Simulation summary

PET-OMat-S (machine-learned potential) gives Co2 Nb5 S12 Ta1 (P321, no. 150) a bulk modulus B0 of 80 GPa.
r2SCAN+rVV10 predicts that Ge2 Sb2 Sn1 Te6 (Cm, no. 8) has a density of states N(E) averaged over approximately EF ± 0.4 eV of 0.167 states/eV per atom.
PBE gives a (001) thin film of Mn1 Se1 (approximately 8 Å thick) (remark: not the ground state) an electron work function of 4.35 eV.
r2SCAN gives Ag4 O1 S7 Si2 Zn2 (P1, no. 1) a mixing energy relative to Ag₂ZnSiO₄ and Ag₂ZnSiS₄ in the Pc structure of 17.33 meV atom⁻¹.
PBEsol predicts that L21 FeCo₂Ge has a lattice parameter a of 5.648 angstrom, a D_calc of 9.082 g/cm³, a mean NN distance of 2.446 angstrom and a smallest interatomic separation of 2.446 angstrom. Experimentally, it has a = 5.738 Å.
LAK gives Al2 B1 La1 Ru2 (P4/mmm, no. 123) a density of states N(E) averaged over approximately EF ± 0.4 eV of 0.368 states/eV per atom.
MACE-MPA-0 (machine-learned potential) predicts that a Na dopant on a Ca site (Na_{Ca}) in Ca1 La2 S4 (I4̄2d, no. 122) (1/4 substitution) has a ΔE_sub of 1.86 eV.
LDA gives a (100) slab of In1 N4 Sc1 Y2 (I4/mmm, no. 139) (d_slab = 9.5 Å) an electron affinity of 3.23 eV.